Calculated properties

| Formula | Space group | Case | Theory | Remark | Volume per atom [Å3/atom] | experiment |
|---|---|---|---|---|---|---|
| NbNiSi | F-43m | at 6 GPa | DFT (LDA) | - | 14.0 | - |
| ordered SnS₀.₅Te₀.₅ | P4/mmm, tetragonal | external pressure of 2 GPa | DFT (r2SCAN) | - | 27.6 | - |
| ordered Sn₀.₅Si₀.₅O₂ | Pnc2, orthorhombic | - | LAK | doubtful: it relaxed to a cell whose proportions differ from the given one's by over 8% | 10.4 | - |
| Bi₂Te₂S | R3̄m, rhombohedral | +1.6% (0001) biaxial strain | CHGNet 0.3.0+D3(BJ) (machine-learned potential) | - | 30.7 | unstrained Bi2Te2S (R-3m): volume 32.48 Å³/atom (diffraction) |
| TaNbO₅ | Pm, monoclinic | +1% [001] uniaxial strain | DFT (LDA) | - | 13.3 | - |
| NbSiC₂ | P3m1, trigonal | - | DFT (PBEsol) | - | 12.1 | - |
| TaGe | P6₃/mmc, hexagonal | - | SCAN | - | 21.3 | - |
| hcp Fe | P6₃/mmc, hexagonal | - | PW91 | doubtful | 10.3 | Fe (Im-3m): volume 11.70 Å³/atom (8 K, diffraction) |
| Sn5Ge3 | Cm | +1% uniaxial strain along [010] | DFT (r2SCAN) | - | 30.6 | - |
| Li₂H₂NCl | Pm, monoclinic | - | DFT (PBE) | - | 10.6 | - |
| ordered Sn₀.₅Ge₀.₅ | I4̄m2, tetragonal | +2.4% [110] uniaxial strain | DFT (PBE) | - | 24.1 | - |
| 4H-GeC | - | - | PBEsol+D3(BJ) | - | 11.8 | - |
| β-Ge₃N₄ | P6₃/m, hexagonal | - | DFT (LDA) | - | 11.9 | - |
| TaReSe₄ | P2/m, monoclinic | - | DFT (LDA) | - | 19.8 | - |
| GaAlB₂N₄ | Imm2, orthorhombic | - | rev-vdW-DF2 | - | 11.7 | - |
| LaFe₄P₁₂ | Im3̄, cubic | - | MACE-MPA-0 (machine-learned potential) | - | 14.1 | volume 14.13 Å³/atom (diffraction) |
| MgSiO₃ | R32, rhombohedral | +2.4% [11̄00] uniaxial strain | MACE-MPA-0+D3(BJ) (machine-learned potential) | - | 8.8 | unstrained MgSiO3 (Pbca): volume 10.43 Å³/atom (diffraction) |
| MgCuAl₄O₈ | F4̄3m, cubic | +1% [001] uniaxial strain | MACE-MPA-0 (machine-learned potential) | - | 9.8 | - |
| Pb₂HfTiO₆ | P4/mmm, tetragonal | initial symmetry P4/mmm | MACE-MPA-0 (machine-learned potential) | - | 13.5 | - |
| ZrO₂ | P4₂/nmc, tetragonal | +1% (001) biaxial strain | MACE-MPA-0 (machine-learned potential) | - | 11.9 | unstrained ZrO2 (P42/nmc): volume 11.13 Å³/atom (diffraction) |
| Sc₂TiSiO₇ | Cm, monoclinic | -0.5% [100] uniaxial strain | rigid-ion Morse (force field) | - | 12.5 | - |
| KCNTe | Pbcm, orthorhombic | - | vdW-DF | - | 28.1 | - |
| GeSi₂O₆ | C2, monoclinic | - | PET-OMAD-S (machine-learned potential) | - | 13.1 | - |
| SnGeO₃ | C2/m, monoclinic | -1.5% (001) biaxial strain | PET-OMat-S+D3(BJ) (machine-learned potential) | - | 13.2 | - |
| rock salt LaN | - | -2.4% [001] uniaxial strain | DFT (PBEsol) | - | 17.9 | unstrained LaN (Fm-3m): volume 18.62 Å³/atom (diffraction) |
| LaTaO₄ | P4̄m2, tetragonal | - | DFT (PBE) | - | 12.8 | LaTaO4 (Cmc21): volume 13.70 Å³/atom (diffraction) |
| LuTlTe₂ | I4/mcm, tetragonal | - | DFT (PBEsol) | - | 32.3 | - |
| ZrSnSe₄ | P3̄m1, trigonal | +1.2% (0001) biaxial strain | PBE+D3(BJ) | - | 25.3 | - |
| ordered Mg₀.₅Zn₀.₅O | P3m1, trigonal | +1.5% (0001) biaxial strain | LDA+U | - | 11.6 | - |
| BaSrCa₂Ti₄O₁₂ | I4/mmm, tetragonal | +2% (001) biaxial strain | DFT (PBE) | - | 12.5 | - |
| GaSc₃O₆ | R3, rhombohedral | +1% (0001) biaxial strain | PET-OMat-S (machine-learned potential) | - | 11.6 | - |
| KBr | Pm-3m | - | r²SCAN+D4 | - | 31.0 | KBr (Fm-3m): volume 35.94 Å³/atom (diffraction) |